First-principles data

Within PBEsol, a neutral As vacancy (site 2 of 2) in Al4SbPAs2 (Pm) (32-atom cell) is found to have an average nearest-neighbor outward relaxation at the defect site of -0.290 Å and a maximum displacement of a host atom from its unrelaxed position of 0.426 Å.
Ga substituting for Zn (next to 1 Se and 3 Te) in CdZnSeTe (P1) (1 in 6) was studied in r²SCAN+D3(BJ)-ATM+SOC (remark: doubtful: it includes the strain energy of another functional's geometry), where its energy of substitution equals 1.16 eV.
In5GaAs6 (indium gallium arsenide) (Cm) was studied in LDA, where its atomic volume equals 26.7 Å3/atom.
The (010) face of TiIrSi (titanium iridium silicide) (Pnma) (5.8 Å film) was studied in PBEsol, where its E_vac − EF equals 4.65 eV.
Within PBE, Co6MoSi6 (cobalt molybdenum silicide) (P6/mmm) is found to have a cell length a of 4.833 Å, a c lattice constant of 7.481 Å, a volumetric mass density of 6.782 g/cm³, an average nearest-neighbor distance ⟨dNN⟩ of 2.363 Å and a minimum interatomic distance of 2.333 Å.
Within PBEsol, the (010) surface of CdMnZnTe3 (Imm2) (4.4 Å film) is found to have a surface energy of 0.30 J m⁻².
The (100) face of NaAlSi (sodium aluminum silicide) (P4/nmm) (12.3 Å film) was studied in PET-MAD-S 1.6 (machine-learned potential), where its surface energy equals 0.70 J m⁻².
The (11-20) surface of ZrSiC2 (R3m) (6.6 Å film) was studied in PBEsol, where its average nearest-neighbor distance ⟨dNN⟩ equals 1.924 Å, its geometric slab thickness excluding atomic radii equals 5.308 Å and its minimum interatomic distance equals 1.822 Å.
The (100) face of CdBe4Se5 (cadmium beryllium selenide) (I-4m2) (7.4 Å film) was studied in PBEsol, where its IP equals 5.19 eV.
A V_P^0 center in GaP (gallium phosphide) (R-3m) (28-atom cell, Ga-rich) was studied in RPBE (remark: doubtful: it includes the strain energy of another functional's geometry), where its formation energy E_f equals 1.59 eV.
Within rVV10, a 2D form of SnSb2Te4 (R-3m) (1 layer) is found to have a cleaving energy of 0.44 J m⁻².
A 2D form of CuScAsCl (R3m) (3 layers) was studied in PBE+D3(BJ), where its cleaving energy equals 0.43 J m⁻².
A V_Pt^0 center in Pt2Si3 (platinum silicide) (P63/mmc) (30-atom cell, Si-rich) was studied in PBEsol, where its formation energy E_f equals 1.09 eV.
Within HSE06, a 2D form of alpha-TiNBr (2 layers) is found to have an E_vac − E_CBM of 5.30 eV.
Within SCAN, a B3NP2(100) slab (Imm2) (9.0 Å film) is found to have an E_vac − E_CBM of 4.52 eV.
A neutral P interstitial in Al3InP4 (P-43m) (32-atom cell, from the pure elements) was studied in MACE-MPA-0 (machine-learned potential), where its formation energy E_f equals 2.75 eV.
A 2D form of tetragonal SnO (1 layer) was studied in LDA (remark: doubtful: it includes the strain energy of another functional's geometry), where its ΔEf equals -1.45 eV atom⁻¹.
intermetallic FeWCoNi (Cmme) was studied in PBEsol, where its ΔEf equals -0.06 eV atom⁻¹.
HfGeO4 (Cmmm) was studied in HSE06@PBE, where its calculated band-gap energy equals 3.19 eV.
LaB2O4Cl (P-1) was studied in r2SCAN, where its atomic volume equals 13.5 Å3/atom. As measured, it has a volume of 13.53 Å³/atom (diffraction).
Within PBE+D3, Sb substituting for Si in α-quartz SiO2 (P3121) (16.7% Sb) is found to have a net spin magnetic moment per cell of 1 Bohr magnetons and a maximum atom-resolved spin moment of 0.191 Bohr magnetons.
A V_C^0 center (site 3 of 5) in ordered Sn0.2Si0.8C (P3m1) (30-atom cell) was studied in PBE, where its average nearest-neighbor outward relaxation at the defect site equals -0.102 Å and its maximum displacement of a host atom from its unrelaxed position equals 0.163 Å.
Within r2SCAN, the (11-20) face of Ti2GaAs3 (titanium gallium arsenide) (P-6m2) (3.6 Å film) is found to have an E_vac − EF of 5.05 eV.
Within PET-MAD-S 1.6 (machine-learned potential), the (11-20) surface of In2NAs (R3m) (5.8 Å film) is found to have a surface energy of 0.58 J m⁻².